| Formula | Space group | System | Theory | Remark | Result | experiment |
|---|---|---|---|---|---|---|
| Bi2O2Se | I4/mmm | - | WC | - | computed band gap Eg 0.4 eV | - |
| BN | - | free-standing 2D crystal, uniaxially strained by +2.4% along a shortest lattice vector | non-SCC DFTB+LJ (tight binding) | - | strain energy 12.99 meV per atom; uniaxial stress (tension positive) 6.146 N/m | - |
| AuSn2Sb2 | C222 | -2.25% uniaxial strain along [100] | DFT (LDA) | - | density of states within about 0.2 eV of the Fermi energy 0.477 states/eV per atom | - |
| ordered Cd0.5Zn0.5S | P3m1, #156 | - | DFT (LDA) | - | mean atomic volume 21 Å^3/atom | - |
| delafossite AgInO2 | R-3m | - | DFT-PBEsol | without LO-TO splitting | highest phonon wavenumber at q = 0 (without LO–TO splitting) 600 cm-1 | highest zone-centre phonon = 614 cm⁻¹ (3-layer polytype, powder, Raman) |
| PdSe | P4_2/mmc, #131 | - | r²SCAN+rVV10 | - | density of states within about 0.2 eV of the Fermi energy 0.277 states/eV per atom; average vF 2.416 10⁵ m/s | - |
| V2O5 | I4/mmm | - | revPBE | doubtful: it includes the strain energy of another functional's geometry | formation energy -1.9 eV atom⁻¹ | V2O5 (Pmmn): formation enthalpy = -1551 kJ/mol (powder, 298 K, standard enthalpy quoted from the CRC Handbook) |
| Fe3Ba4F14 | P-62m, #189 | - | PBE+U | - | mean atomic volume 16 Å^3/atom | - |
| HgNa4Sb2 | R-3m, #166 | - | DFT-PBEsol | - | lowest q = 0 optical phonon frequency ν_opt (minus sign if imaginary) -25.28 cm-1 | - |
| ordered Ba0.5Sr0.5TiO3 | Pmm2, #25 | at 3 GPa | DFT-PBE | - | computed band gap Eg 1.9 eV | Ba0.5Sr0.5TiO3 (alloy, Pm-3m): optical gap = 3.2 eV (film, spin-coated at 8000 rpm on Si(100), annealed 850 C, reflectance Tauc plot) |
| CdLi2SiSe4 | I-4, #82 | - | HSE06@PBE | - | computed band gap Eg 3.4 eV | - |
| ordered GeS1.75Se0.25 | P3m1, #156 | - | PET-MAD-S 1.6+D3(BJ) (machine-learned potential) | - | incompressibility 48 GPa | - |